Computed values

Q: What does M08-SO give for palmierite-type Ba3Nb2O8 (under an applied pressure of 4.5 GPa)?
A: The calculated minimum vertical band gap is 8.421 eV.

Task: estimate the mTASK result for C2H2BClF3N in P-1, #2 (under an applied pressure of 1.5 GPa).
Answer: calculated minimum vertical band gap 6.233 eV

Q: What does GW (G0W0@r²SCAN) give for an atomically thin sheet of Br3Ga2P3Si2?
A: The calculated minimum vertical band gap is 3.788 eV.

Task: estimate the DFT (r2SCAN) result for ordered W0.25Mo0.75Se2 in P-6m2, #187 (-1% (0001) biaxial strain).
Answer: calculated minimum vertical band gap 1.586 eV

Task: estimate the DFT (LDA) result for trilithium vanadate in P2/c, #13 (uniaxial [010] strain of -2%).
Answer: calculated minimum vertical band gap 2.405 eV
Experiment gives unstrained Li3VO4 (Pmn21) an optical gap of 3.87 eV (single crystal, UV-visible transmission edge).

Q: What does DFT-PBEsol give for CdZnS2 in P-4m2 (+1.6% biaxial strain in the (110) plane, other dimensions held)?
A: The calculated minimum vertical band gap is 1.242 eV.

Task: estimate the hybrid DFT (HSE06) result for Al2AsIn4P3Sb2 in R3, #146 ((10-10)-plane biaxial strain: -2.25%, cell clamped out of plane).
Answer: calculated minimum vertical band gap 0.577 eV, strain energy 13.43 meV atom⁻¹ and half-trace of the in-plane stress tensor (compression negative) -3.661 GPa

Task: estimate the DFT (LDA) result for GeSSe3Sn in P21/m, #11 (remark: doubtful: the gap is so narrow that the bands may be crossed or inverted).
Answer: calculated minimum vertical band gap 0.258 eV

Task: estimate the RS-DDH result for C7H11NO5 in P-1, #2.
Answer: calculated minimum vertical band gap 5.571 eV

Q: What does hybrid DFT (HSE06) give for CdCs2GeTe4 in I-42m, #121?
A: The calculated minimum vertical band gap is 2.010 eV and the direction-averaged hole mass mh (harmonic mean) is 0.571 m0.

Task: estimate the DFT-PBEsol result for Cu2F8Mg in I422, #97.
Answer: calculated minimum vertical band gap 0.924 eV

Task: estimate the hybrid DFT (HSE06) result for F6Fr2Ni in Fm-3m, #225 (-0.75% (001) biaxial strain).
Answer: calculated minimum vertical band gap 4.574 eV and direction-averaged hole mass mh (harmonic mean) 2.630 m0

Q: What does HSE06@PBE give for GeHf2O8Si in P-4m2, #115?
A: The calculated minimum vertical band gap is 4.938 eV.

Task: estimate the HSE06+D3(BJ) result for C18H4Cl4N4S4 in P-1, #2.
Answer: calculated minimum vertical band gap 1.994 eV

Task: estimate the DFT (LDA) result for F6LiTiTl in P312, #149 (-1.5% (0001) biaxial strain).
Answer: calculated minimum vertical band gap 3.770 eV

Q: What does WC give for SSeTi in I212121, #24 (uniaxial [010] strain of +2%)?
A: The calculated minimum vertical band gap is 1.427 eV.